Compound	Space group	System	Method	Remark	Result	expt.
WMoSn	I4/mmm	at 3 GPa	HSE06	-	density of states within about 0.2 eV of the Fermi energy 0.218 states/eV per atom	-
Zn₃WN₄	I-42m	-2% biaxial strain in the (100) plane	r2SCAN	-	volume 12.0 Å^3/atom	-
SrCa₂O₃	P-3m1	at 12 GPa	HSE06	-	calculated minimum direct band gap 5.170 eV	-
InAl3S4	P63mc	-	HSE06+D3(BJ)	-	formation enthalpy -0.94 eV per atom	-
VRuO₄	Cmmm	-	r2SCAN	doubtful: the cells may be in different spin or electronic states, so their differences needn't come from the stated change	frequency of the lowest Γ-point optical mode (negative values denote imaginary frequencies) -337.4 cm-1	-
Mg₃HgS₂Se₂	Pmm2	-	PBEsol	-	VRH shear modulus G 15.78 GPa; Young's modulus (Voigt–Reuss–Hill average) 43.05 GPa; largest normal-mode wavenumber at the simulation cell's Brillouin-zone center 336.7 cm-1; ν_H 0.364; longitudinal wave speed c_L in a polycrystal 4.226 km/s; polycrystalline shear wave velocity 1.956 km/s	-
Pt₇Mg	Fm-3m	-	r2SCAN	-	formation enthalpy -0.36 eV per atom	formation enthalpy -211.2 kJ/mol (powder, 298 K, solution calorimetry in liquid tin)
BeAg₂TiSe₄	I-4	at 3 GPa	CAM-B3LYP	-	volume 22.7 Å^3/atom	-